crystal & space group & functional & atomic volume [Å³/atom] & experimental value \\
\hline
BaCoO$_{2}$ & P3$_{1}$21, No. 152 & rigid-ion Morse (force field) & 17 & volume = 16.62 Å³/atom (diffraction) \\
SrZn$_{5}$ & P6/mmm, No. 191 & DFT (r2SCAN) & 18 & SrZn5 (Pnma): volume = 19.59 Å³/atom (diffraction) \\
ordered Ba$_{0.5}$Sr$_{0.5}$ZrO$_{3}$ & Pmn2$_{1}$, No. 31 & SevenNet-l3i5 (machine-learned potential) & 15 & - \\
Bi$_{2}$SbAsSe$_{3}$Te$_{3}$ & Pm, No. 6 & PBE+D3(BJ) & 29 & - \\
CuFe$_{2}$O$_{4}$ & Fd$\bar{3}$m, No. 227 & DFT-PBEsol & 9 & - \\
ordered Mg$_{0.5}$Cd$_{0.5}$S$_{0.5}$Te$_{0.25}$Se$_{0.25}$ & Pm, No. 6 & PET-MAD-S 1.6+D3(BJ) (machine-learned potential) & 27 & - \\
Pb$_{4}$SnSe$_{5}$ & R$\bar{3}$m, No. 166 & DFT-PBEsol & 28 & - \\
Zr$_{2}$VZn$_{3}$ & R$\bar{3}$m, No. 166 & PET-OMat-S (machine-learned potential) & 17 & - \\